Simulation summary

formula	space group	method	magnetic moment per atom [μB/atom]	observed
Al$_{2}$Fe$_{3}$Ge$_{3}$	P$\bar{4}$n2	LDA	0.00	-
BeSnGeO4	Cm	r2SCAN	0.00	-
rhombohedral V$_{4}$GaS$_{8}$	-	PBE	0.00	net moment 0.0669 μB/atom (at 1.8 K, by magnetisation measurements, on a single crystal)
ReFeN$_{2}$	P6$_{3}$/mmc	r2SCAN	0.84	-
Pb$_{12}$Pt$_{4}$La	Im$\bar{3}$	LDA	0.00	-
SnFeY$_{2}$O$_{7}$	Imma	r2SCAN+U	0.36	-
SiH2BrF	Cmc21	rev-vdW-DF2	0.00	-
Cs2BaSrF6	Fm-3m	PBE	0.00	-
MoCsCl$_{4}$	Cmcm	r2SCAN+rVV10	0.00	-
Y2Th6C	I4/mmm	r2SCAN+rVV10	0.00	-
NiUC$_{2}$	P4/nmm	r2SCAN	0.46	-
Al$_{2}$CsF$_{7}$	P2/m	r2SCAN0	0.00	-
Cr$_{2}$VGe$_{2}$	Pbcm	r2SCAN	0.00	-
Ag$_{3}$NaI$_{4}$	P$\bar{4}$3m	r2SCAN+rVV10	0.00	-
Li$_{2}$N$_{3}$Cl	Ibam	PBE	0.00	-
ReNbO$_{5}$Cl$_{2}$	P1	r2SCAN+rVV10	0.00	-